First-principles data

When Sm9Sb5O5 in P4/n is calculated with r2SCAN, the formation enthalpy is -2.42 eV/atom.
When C26H22Cl2IrN6 in P-1 is calculated with r2SCAN+rVV10, the formation enthalpy is -0.02 eV/atom.
When NbLi2O3 in P-1 is calculated with r2SCAN, the formation enthalpy is -2.54 eV/atom.
When AcAsSe in P4/nmm is calculated with r2SCAN+rVV10, the formation enthalpy is -1.72 eV/atom.
When W4BiO12 in Fmmm is calculated with r2SCAN+U, the formation enthalpy is -2.00 eV/atom.
When Sr4PSe2 in Cmcm is calculated with r2SCAN+rVV10, the formation enthalpy is -1.73 eV/atom.
When VSr2O4 in C2/m is calculated with r2SCAN+U, the formation enthalpy is -3.01 eV/atom.
We ran HSE06+D3 on FeV2O4 in Fd-3m (remark: D3 may have made this false) and found that its formation enthalpy is -2.46 eV/atom.
We ran r2SCAN on Ni6TiZr5 in C2/m and found that its formation enthalpy is -0.40 eV/atom.
We ran r2SCAN on AlSr3Ge2 in Pnma and found that its formation enthalpy is -0.59 eV/atom.
When BaTeSe4 in C2/c is calculated with r2SCAN+rVV10, the formation enthalpy is -0.77 eV/atom.
When GaLa2 in Immm is calculated with r2SCAN, the formation enthalpy is -0.43 eV/atom.
When Cs2UMo3O12 in P2/c is calculated with r2SCAN+U, the formation enthalpy is -2.33 eV/atom.
We ran r2SCAN on TlSm in P4/mmm and found that its formation enthalpy is -0.50 eV/atom.
When CoNiKF6 in C2 is calculated with r2SCAN+U, the formation enthalpy is -2.43 eV/atom.
We ran r2SCAN on PuNF in P4/nmm and found that its formation enthalpy is -2.69 eV/atom.
We ran r2SCAN+U on Cu3TiO4 in C2/m and found that its formation enthalpy is -1.62 eV/atom.
When La7TcCl12 in R-3 is calculated with r2SCAN+rVV10, the formation enthalpy is -2.27 eV/atom.
We ran r2SCAN on GaRuFeCr in Imm2 and found that its formation enthalpy is -0.07 eV/atom.
When V2AlC MAX phase in P63/mmc is calculated with PBE0, the formation enthalpy is -0.63 eV/atom. When it is measured, the formation enthalpy is -188 kJ/mol (at 298 K, from a reaction's equilibrium temperature).
When Pu3UNa4S8 in R-3m is calculated with r2SCAN, the formation enthalpy is -1.91 eV/atom.
When BiLaSe in P4/nmm is calculated with r2SCAN+rVV10, the formation enthalpy is -1.67 eV/atom.
We ran r2SCAN+U on TaTi2O6 in P42nm and found that its formation enthalpy is -3.26 eV/atom.
We ran r2SCAN on AuLa3C in C2/m and found that its formation enthalpy is -0.46 eV/atom.